At the HSE level, Ta2SrBaO6 (P4/mmm, no. 123) shows a DOS within ~0.2 eV of E_F of 0.210 states/eV per atom.

According to GGA-PBEsol, HfVWSi6 (Fmm2) has an atomic volume of 13.9 Å^3/atom.

At the GGA-PBEsol level, In2PbBr2I2 (C2/m) (+1.6% biaxial strain in the (100) plane) shows a theoretical direct gap E_g,dir of 1.375 eV.

At the vdW-DF-cx level, rock-salt ZnO (Fm-3m) (-1% uniaxial strain along [111]) shows an atomic volume of 9.8 Å^3/atom. Experiment gives unstrained ZnO (P63mc) a volume of 11.90 Å³/atom (293 K, diffraction).

According to ωB97X, CaTe3 (Aea2, no. 41) (remark: doubtful) has a theoretical direct gap E_g,dir of 4.619 eV.

According to SevenNet-0 (machine-learned potential), ThCa2S4 (Cmmm, no. 65) has a θ_D^el of 263.2 K.

According to GGA-PBEsol, Al2Ru (I4/mmm, no. 139) (uniaxially strained by +1.5% along [001]) has a lowest optical phonon frequency at Γ (imaginary shown as negative) of 245.0 cm^-1.

At the r²SCAN level, NaIr3B (P6/mmm) shows a DOS within ~0.2 eV of E_F of 0.797 states/eV per atom.